Simulation summary

According to optB88-vdW, D022 niobium trialuminide [#139] has a volume of 16.1 Å³ per atom. According to r2SCAN+D3(BJ), SiS2 [P42/nmc] has a volume of 20.8 Å³ per atom. Experimentally, SiS2 (I-42d) has a volume of 21.34 Å³/atom (diffraction). According to DFT (PBEsol), GaAlAsBi [#160] has a volume of 27.1 Å³ per atom. At the r2SCAN+rVV10 level, VAu3 [Pm-3m] shows a volume of 16.8 Å³ per atom. According to DFT (r2SCAN), Pd2RbCs3Te2Se2 [#1] has a volume of 35.2 Å³ per atom. At the DFT (PBEsol) level, InBaBO3F2 [#176] shows a volume of 13.1 Å³ per atom. According to DFT (r2SCAN), Mg2SnGeS6 [R3] has a volume of 20.1 Å³ per atom. According to DFT (r2SCAN), SnGe4C [I-4m2] (-0.75% biaxial strain in the (001) plane) has a volume of 20.4 Å³ per atom. At the PET-OMAD-S (machine-learned potential) level, Al3Ga2InAs4Sb2 [#8] (+1.5% [100] uniaxial strain) shows a volume of 25.8 Å³ per atom. According to hybrid DFT (HSE06), AgScSe2 [R-3m] has a volume of 22.1 Å³ per atom. According to SCAN+rVV10, Si3Ge2Sn [#156] (-0.8% [0001] uniaxial strain) has a volume of 22.7 Å³ per atom. At the DFT-LDA level, PbTe (lead monotelluride) [#194] shows a volume of 32.7 Å³ per atom. As measured, PbTe (Fm-3m) has a volume of 33.36 Å³/atom (120 K, diffraction).